Calculated properties

With DFT-PBEsol, we obtain for tetragonal perovskite SRO in I4/mcm, tetragonal (uniaxial strain ∥ [100]: +3.6%, transverse dimensions constant) a mean density of states in a window of roughly ±0.2 eV centred on E$_{F}$ of 0.573 states/eV per atom, a DOS spin polarization near E$_{F}$ of -20.82 %, a largest atomic spin magnetic moment of 1.120 μB, a strain energy per atom of 11.98 meV per atom and a uniaxial stress (tension positive) of 9.023 GPa. In experiments on unstrained SrRuO3 (Pnma), the ordered moment is 1.4 μB (for Ru, neutron powder diffraction). With SevenNet-l3i5 (machine-learned potential), we obtain for Al3Nb3N8 in P-6 (remark: without LO-TO splitting) a highest Γ-point phonon frequency of 896 1/cm. Calculations on Cu5S4Se in R3m with vdW-DF-C09 yield a formation energy from the elements of -0.17 eV/atom. Calculations on cubic aluminum nitride in F$\bar{4}$3m, cubic (-0.75% [111] uniaxial strain) with MEAM (force field) yield a cell volume per atom of 10.4 Å³/atom. When unstrained AlN (P63mc) is measured, the volume is 10.43 Å³/atom (diffraction). With PET-OMat-S (machine-learned potential), we obtain for Ta3Mn3Sb2 in Pmm2 a lowest optical-branch frequency at the BZ center (negative for an imaginary mode) of 52.54 1/cm. With DFT-PBEsol, we obtain for Cs$_{2}$ClBr in P4/mmm, tetragonal (+1.5% biaxial strain parallel to (001)) an electron effective mass of 0.32 m_e. With DFT-r2SCAN, we obtain for VWCO in P3m1 a mean density of states in a window of roughly ±0.2 eV centred on E$_{F}$ of 0.803 states/eV per atom and a mean Fermi speed of 2.067 10⁵ m/s. Calculations on GeSi$_{3}$ in P$\bar{4}$m2, tetragonal ((001) biaxial strain, ε$_{∥}$ = -4.5%, ε$_{⊥}$ = 0) with Tersoff (force field) yield a strain energy per atom of 60.25 meV per atom and an average in-plane stress (tensile positive) of -11.41 GPa. Calculations on Mg4SnGeSi2N8 in P1 with PET-OMAD-S (machine-learned potential) yield a lowest optical-branch frequency at the BZ center (negative for an imaginary mode) of 148.7 1/cm. With DFT (LDA), we obtain for CdMnSe$_{2}$ in Pm, monoclinic ((100) biaxial strain, ε$_{∥}$ = +3%, ε$_{⊥}$ = 0) a total magnetic moment per atom of 0.00 μ_B/atom. Calculations on Sc$_{5}$AlN$_{6}$ in P31m, trigonal with DFT-PBE yield a cell volume per atom of 13.0 Å³/atom. Calculations on Sr2TiMnO6 in P4/mmm (at 12 GPa) with DFT-r2SCAN (remark: not the ground state) yield a total magnetic moment per atom of 0.30 μ_B/atom. Calculations on TaNbP$_{2}$ in C2, monoclinic (+0.5% biaxial strain parallel to (010)) with AM05 yield a calculated band-gap energy of 0.00 eV. With MACE-MPA-0 (machine-learned potential), we obtain for CaLa3As3S in P-6m2 a formation energy from the elements of -1.41 eV/atom. With DFT-PBEsol, we obtain for fluorite-type iridium oxide a cell volume per atom of 9.8 Å³/atom. When IrO2 (P42/mnm) is measured, the volume is 10.68 Å³/atom (diffraction). Calculations on GeSi$_{3}$O$_{8}$ in P$\bar{4}$m2, tetragonal (under 9 GPa) with GLLB-SC (remark: doubtful) yield a m$_{h}$* (harmonic average over directions) of 2.156 m_e. With PBE+D4, we obtain for Cd$_{2}$SSe in P3m1, trigonal (+2.25% biaxial strain parallel to (0001)) a lowest optical-branch frequency at the BZ center (negative for an imaginary mode) of 32.34 1/cm. With DFT (LDA), we obtain for Ti$_{5}$AlI$_{2}$ in I4/mmm, tetragonal (-1% [001] uniaxial strain) a strain energy per atom of 0.338 meV per atom and a uniaxial stress (tension positive) of -0.495 GPa. Calculations on CdI2-type hafnium diselenide with GW (G0W0 from PBE) yield a calculated band-gap energy of 1.00 eV. Experiment gives it a band gap of 1.1 eV. Calculations on Bi2FeAlO6 in P4/mmm (at 3 GPa) with DFT-PBEsol yield a cell volume per atom of 10.6 Å³/atom. Calculations on Pb$_{2}$ZrTiO$_{6}$ (PZT 50/50) in R3m, rhombohedral (-3% [0001] uniaxial strain) with AM05 yield a m$_{h}$* (harmonic average over directions) of 0.561 m_e. Calculations on GeS$_{2}$ (germanium disulfide) in P4$_{2}$/nmc, tetragonal with PBE+D3(BJ) yield a lattice parameter a of 3.483 Å, a c of 10.81 Å, a density of 3.464 g/cc, an average distance from each atom to its closest neighbor of 2.248 Å and a shortest Ge nearest-neighbor distance of 2.248 Å. Measurements on GeS2 (P42/nmc) find a = 3.469, c = 10.975 Å (powder, Rietveld refinement). Measurements on GeS2 (orthorhombic, Fdd2) find a density of 2.94 g/cm³ (single crystal). Calculations on Sn$_{4}$ZrSe$_{10}$ in P$\bar{3}$m1, trigonal (cell parameters taken from Sn$_{4}$GeSe$_{10}$) with optB88-vdW (remark: doubtful: the gap is so narrow that the bands may be inverted) yield a m$_{h}$* (harmonic average over directions) of 0.455 m_e. Calculations on Hf$_{2}$ZrNb$_{2}$N$_{5}$ in R$\bar{3}$m, rhombohedral with MACE-MPA-0 (machine-learned potential) (remark: without LO-TO splitting) yield a highest Γ-point phonon frequency of 495 1/cm.